crystal	symmetry	case	method	remark	result	observed
pyrite-type MgO2	-	-	DD-r2SCANH	-	calculated largest Eg near the Fermi energy 8.989 eV; calculated energy of the lowest unoccupied state relative to the highest occupied state 8.989 eV	MgO2 (Pa-3): optical gap = 4.41 eV (nanostructure, UV-Vis absorption)
YSbS3	P21/m	P substituting for Sb, 1 in 6	r2SCAN	-	calculated largest Eg near the Fermi energy 0.969 eV; calculated energy of the lowest unoccupied state relative to the highest occupied state 0.969 eV	-
kesterite-type Cu2Se4SnZn	-	cobalt-on-tin substitution, site fraction 1/5	HSE06	doubtful: the moment doesn't fit the electron count, so bands are partly filled on this k-mesh	calculated largest Eg near the Fermi energy 0.654 eV; calculated energy of the lowest unoccupied state relative to the highest occupied state 0.000 eV; cell spin magnetic moment 1.75 Bohr magnetons; max. atomic spin moment ms 2.466 Bohr magnetons	undoped Cu2Se4SnZn (tetragonal, I-4): band gap = 1.0 eV
WMo3S2Te6	Pmm2	neutral S-on-Te antisite (site 1 of 3), 24-atom cell	HSE06	-	calculated largest Eg near the Fermi energy 0.953 eV; calculated energy of the lowest unoccupied state relative to the highest occupied state 0.953 eV	-
ordered Cd0.25Hg0.75Se	Pmn21	antimony-on-mercury substitution (site 2 of 2), Sb doping level: 16.7%	r2SCAN	-	calculated largest Eg near the Fermi energy 0.647 eV; calculated energy of the lowest unoccupied state relative to the highest occupied state 0.000 eV	-
Hg2Se2Te5Zn5	P1	gallium-on-mercury substitution (next to 4 Te), site fraction 1/4	HSE06	-	calculated largest Eg near the Fermi energy 1.010 eV; calculated energy of the lowest unoccupied state relative to the highest occupied state 0.000 eV	-
LiMnPO4	Cmcm	Fe substituting for Mn, 1 in 4	DD-RSH-CAM	not the ground state; doubtful	calculated largest Eg near the Fermi energy 6.736 eV	-
Na2Te3Mo3O16	C2	neutral O vacancy (site 1 of 8), 24-atom cell	HSE06	doubtful	calculated largest Eg near the Fermi energy 2.197 eV	undoped Na2Te3Mo3O16 (C2): band gap = 2.95 eV
ordered Mg0.5Hg0.5Te	P-4m2	-	LMBJ	-	calculated largest Eg near the Fermi energy 1.321 eV; calculated energy of the lowest unoccupied state relative to the highest occupied state 1.321 eV	-
rock-salt AgBr	Fm-3m	-	AM05	-	calculated largest Eg near the Fermi energy 0.814 eV; calculated energy of the lowest unoccupied state relative to the highest occupied state 0.814 eV	band gap = 2.7 eV (indirect)
BiSeI	Pnma	Br substituting for I, 1 in 8	PBE0@PBE	-	calculated largest Eg near the Fermi energy 2.868 eV; calculated energy of the lowest unoccupied state relative to the highest occupied state 2.868 eV	undoped BiSeI (Pnma): band gap = 1.31 eV (single crystal, optical measurement)
In6Al2P5As3	P1	Sn substituting for P (site 3 of 5), 1 in 10	HSE06	-	calculated largest Eg near the Fermi energy 0.693 eV; calculated energy of the lowest unoccupied state relative to the highest occupied state 0.000 eV	-
trirutile O6Ta2Zn	-	-	TASK	-	calculated largest Eg near the Fermi energy 4.011 eV; calculated energy of the lowest unoccupied state relative to the highest occupied state 4.011 eV	O6Ta2Zn (Pbcn): band gap = 4.36 eV
α-La2O9W2	-	-	r2SCAN0	-	calculated largest Eg near the Fermi energy 5.677 eV; calculated energy of the lowest unoccupied state relative to the highest occupied state 5.677 eV	-
As2BaO6	C2/c	-	HSEsol	-	calculated largest Eg near the Fermi energy 5.210 eV; calculated energy of the lowest unoccupied state relative to the highest occupied state 5.210 eV	-
HfO4V	P2/c	neutral lithium interstitial defect, supercell size: 24 atoms	SCAN0	doubtful	calculated largest Eg near the Fermi energy 2.515 eV; calculated energy of the lowest unoccupied state relative to the highest occupied state 2.515 eV	-